Simulation summary

CaPd2P2 (I4/mmm) by DFT-r2SCAN => mean atomic volume 17 A^3/atom
Lu3InP (Pm-3m) by DFT-PBEsol => mean atomic volume 26 A^3/atom
indium metal (I4/mmm), uniaxial [100] strain of +1.2% by MACE-MPA-0 (machine-learned potential) => mean atomic volume 27 A^3/atom; vs lab value: unstrained In (I4/mmm): volume = 25.49 Å³/atom (diffraction)
monteponite (cadmium monoxide), pressurized to 2 GPa by DFT-PBE => mean atomic volume 13 A^3/atom; vs lab value: CdO (Fm-3m) at ambient pressure: volume = 12.94 Å³/atom (diffraction)
NbVB (P3m1) by DFT-PBE => mean atomic volume 13 A^3/atom
TiAlN (I-4m2) by DFT-r2SCAN => mean atomic volume 12 A^3/atom
Cs2HfI6 (Fm-3m) by DFT-PBE => mean atomic volume 48 A^3/atom; vs lab value: volume = 43.46 Å³/atom (diffraction)
LuAuGe (P63mc), pressurized to 12 GPa by MACE-MPA-0 (machine-learned potential) => mean atomic volume 18 A^3/atom; vs lab value: LuAuGe (P63mc) at ambient pressure: volume = 19.68 Å³/atom (diffraction)
cubic boron monophosphide, uniaxial [110] strain of -1% by DFT-PBEsol => mean atomic volume 11 A^3/atom; vs lab value: unstrained BP (F-43m): volume = 11.77 Å³/atom (diffraction)
rhodium aluminide (P63/mmc) by rev-vdW-DF2 => mean atomic volume 14 A^3/atom
rhombohedral elemental bismuth (R-3m) by DFT-PBEsol => mean atomic volume 34 A^3/atom; vs lab value: volume = 35.38 Å³/atom (diffraction)
alpha-calcium difluoride, uniaxial [001] strain of +1.5% by PBE+D3 => mean atomic volume 14 A^3/atom; vs lab value: unstrained CaF2 (Fm-3m): volume = 13.59 Å³/atom (298 K, diffraction)
body-centered cubic elemental rubidium, pressurized to 4.5 GPa by DFT-PBEsol => mean atomic volume 49 A^3/atom; vs lab value: Rb (Im-3m) at ambient pressure: volume = 88.56 Å³/atom (90 K, diffraction)
elemental gallium (Cmce) by revPBE+D3(BJ) => mean atomic volume 19 A^3/atom; vs lab value: volume = 19.59 Å³/atom (diffraction)
rock-salt NaBr (Fm-3m), at 4 GPa by DFT-PBEsol => mean atomic volume 23 A^3/atom; vs lab value: NaBr (Fm-3m) at ambient pressure: volume = 26.65 Å³/atom (305 K, diffraction)
cubic perovskite barium lithium fluoride, pressurized to 8 GPa by DFT-PBEsol => mean atomic volume 11 A^3/atom